DFT results

compound	symmetry	system	functional	remark	volume [Å³/atom]	measured
HfNbSn2S8	Cm	-	PBE+D3(BJ)	-	22	-
rock-salt lithium bromide	-	-	SCAN	-	21	volume 20.81 Å³/atom (diffraction)
rhombohedral InBP$_2$	R3m, No. 160	-	LDA	-	18	-
monoclinic Cd$_2$SSe	C2, No. 5	-	Stillinger-Weber (force field)	-	26	-
monoclinic TiTa$_5$C$_3$Si$_3$	Cm, No. 8	-2.25% isotropic strain within the (001) plane	PBEsol	-	13	-
orthorhombic titanium dioxide	Pnma, No. 62	-1.5% isotropic strain within the (001) plane	GFN1-xTB (tight binding)	doubtful: it relaxed to a cell whose proportions differ from the given one's by over 8%	15	unstrained TiO2 (P42/mnm): volume 10.40 Å³/atom (diffraction)
tetragonal iridium oxide	P4$_2$/mnm, No. 136	-	r2SCAN	-	11	volume 10.68 Å³/atom (diffraction)
Ga2AlNAs2	Imm2	-	PET-OMat-S (machine-learned potential)	-	19	-